* In2GaN3 [P-3m1], +2.25% biaxial (10-10) strain at constant perpendicular cell length: PET-OMAD-S (machine-learned potential) strain energy 14.37 meV/atom, mean biaxial stress (tension positive) 8.270 GPa
* Ge7C [Amm2]: LDA computed E_gap 0.00 eV
* HfV4N5 [Immm]: GGA-PBEsol crystallographic density Dx 8.205 g/cm3, average distance from each atom to its closest neighbor 2.028 Å, length of lattice vector a 2.959 Å, cell parameter along the b axis 4.172 Å, cell parameter along the c axis 14.83 Å, average of the 6 shortest interatomic distances from the V site 2.082 Å
* TiIn [Pm-3m]: r²SCAN (remark: doubtful) magnetic moment per atom 0.49 μB/atom
* Fe5CoNi4 [P2/m], +1% biaxial (001) strain at constant perpendicular cell length: PET-OMat-S (machine-learned potential) strain energy 2.786 meV/atom, mean biaxial stress (tension positive) 3.849 GPa
* wurtzite CdS [P63mc], -1.2% biaxial strain in the (0001) plane: GGA-PBEsol (remark: without LO-TO splitting) highest-frequency Γ mode without LO–TO splitting 302 cm-1; vs experiment: CdS (F-43m): highest zone-centre phonon = 246 cm⁻¹ (film, 4.1 nm, 100 K, in situ resonant Raman)
* CuZr [Pm-3m], +1.5% biaxial strain in the (111) plane: LDA (remark: without LO-TO splitting) highest-frequency Γ mode without LO–TO splitting 173 cm-1
* half-Heusler LiZnAs [F-43m]: rSCAN (remark: without LO-TO splitting) highest-frequency Γ mode without LO–TO splitting 333 cm-1
* alpha-PtO2 [P6_3mc], -2% uniaxial deformation along [1-100]: PBE+D3(BJ) strain averaged over the two transverse directions 0.666 %
* PdAg5Sn2 [Pmm2]: PET-OMat-S (machine-learned potential) atomic volume 18.8 A^3/atom
* HfTiV2O8 [P2], +0.8% biaxial strain in the (001) plane: GGA-PBE atomic volume 12.0 A^3/atom
* Cs3RbCl4 [Cmmm], +1% uniaxial deformation along [010]: GGA-PBE strain energy 0.112 meV/atom, σ_uniaxial (tensile > 0) 0.324 GPa
* Mn2SSe [R-3m], +3% equibiaxial strain in (0001): GGA-PBE computed Eg (direct) 1.025 eV
* RuCo2PdSi8 [Pmmm], at p = 4 GPa: r²SCAN D(E) averaged from about 0.4 eV below to about 0.4 eV above EF 0.271 states/eV per atom
* Ga4PAs3 [R3m]: GFN1-xTB (tight binding) atomic volume 23.6 A^3/atom
* TaSbSe5 [Cmcm]: GGA-PBEsol atomic volume 45.6 A^3/atom
* La2NiSnO6 [P21/c], +1% biaxial strain in the (001) plane: MACE-MPA-0 (machine-learned potential) strain energy 1.693 meV/atom, mean biaxial stress (tension positive) 2.029 GPa
* Al4P3As [Amm2]: LDA average high-frequency dielectric constant 8.652, directionally averaged long-wavelength refractive index 2.941
* Sr2TiHfO6 [P4/mmm]: GGA-PBE (remark: doubtful) conduction-band effective mass 0.67 m_0
* ZnGeN2 [R3m]: PET-OMAD-S+D3(BJ) (machine-learned potential) elastic modulus C44 68.27 GPa
* Sr2SnS4 [Ama2], +2% uniaxial deformation along [100]: GLLB-SC hole effective mass (harmonic mean over directions) 1.461 m_0
* CaTa2O6 [P4_2/mnm]: PBE+U conduction-band effective mass 2.33 m_0
* Ga2Al2Sb3P [P3m1], +3% biaxial strain in the (0001) plane: PET-OMat-S (machine-learned potential) atomic volume 28.9 A^3/atom
* HfO2 [Pbca], +1.6% equibiaxial strain in (001): GGA-PBE maximum first-shell Hf–neighbour separation r_max 2.245 Å, strain along the (001) plane normal -1.068 %